ordered Cd₀.₇₅Hg₀.₂₅S₀.₂₅Te₀.₇₅ in Pm, P = 6 GPa
functional: Stillinger-Weber (force field)
softest optical mode frequency at q = 0 (negative if unstable): 48.80 cm-1

Sr3FeNb2O9 in P-3m1
functional: r2SCAN
density of states within about 0.4 eV of the Fermi energy: 0.158 states/eV per atom
electron spin polarization in an energy window around EF: -95.97 %
arithmetic mean of the Voigt and Reuss shear moduli: 76.02 GPa
aggregate Young's modulus Y (VRH): 197.8 GPa
C11: 267.7 GPa
C12: 107.3 GPa

magnesium copper aluminum selenide Mg₂CuAlSe₄ in I4̄2m
functional: PBEsol+D3
softest optical mode frequency at q = 0 (negative if unstable): 54.18 cm-1

ordered W₀.₂₅Mo₀.₇₅N in Cmm2
functional: PBEsol
softest optical mode frequency at q = 0 (negative if unstable): 124.5 cm-1
electron-phonon interaction constant lambda: 1.264
electron MFP at room temperature: 2.497 nm

BiGaF6 in R-3, +1% biaxial strain in the (11-20) plane
functional: r2SCAN
calculated min. direct gap: 5.731 eV

MgCdHgCuO₄ in Cm
functional: PBEsol
magnetic moment per atom: 0.12 Bohr magnetons per atom

Al₂B₃N₄Sb in Imm2
functional: r2SCAN
density ρ: 4.088 g/cm³
mean NN distance: 1.761 Å
cell parameter a: 2.809 Å
cell parameter along the b axis: 2.859 Å
c: 26.72 Å
mean distance between the antimony site and the 4 closest atoms: 2.591 Å

WRe₃S₆Te₂ in P3m1
functional: r2SCAN
magnetic moment per atom: 0.13 Bohr magnetons per atom

Mo-Mn-Fe-Al compound MoMnFeAl in P4mm, under biaxial strain of +3.6% in the (100) plane, other dimensions fixed
functional: LAK
density of states within about 0.2 eV of the Fermi energy: 0.342 states/eV per atom
Fermi velocity averaged over the Fermi surface: 2.630 10⁵ m/s
E(ε) − E(0): 48.86 meV atom⁻¹
average in-plane stress (tensile positive): 15.46 GPa

MgSbO₂F in P2₁/m, uniaxially strained by -1% along [001]
functional: LDA
calculated energy band gap: 3.28 eV

Zr-Co-Ni-Zn compound Zr₃CoNi₂Zn₃ in P6̄2m
functional: optB86b-vdW
density of states within about 0.2 eV of the Fermi energy: 0.879 states/eV per atom
max. atomic spin moment ms: 0.000 μB

NbS (niobium monosulfide) in P6̄m2, biaxial ε∥ = +2%, (101̄0) plane
functional: r2SCAN
volume per atom: 16.0 Å³ per atom
experiment: unstrained NbS (P-6m2): volume 15.55 Å³/atom (diffraction)

ordered Sr₀.₅Ca₀.₅Te in P4/mmm
functional: r2SCAN
ΔHf: -1.96 eV/atom

scandium hafnium nitride Sc₂HfN₂ in Immm
functional: PBEsol
bulk modulus K: 168 GPa

ordered MgS₀.₂Se₀.₂Te₀.₆ in R3m
functional: PBEsol
remark: without LO-TO splitting
ω_max(Γ): 364 cm-1

SbAlB2P4 in Pm
functional: PBEsol
volume per atom: 16.3 Å³ per atom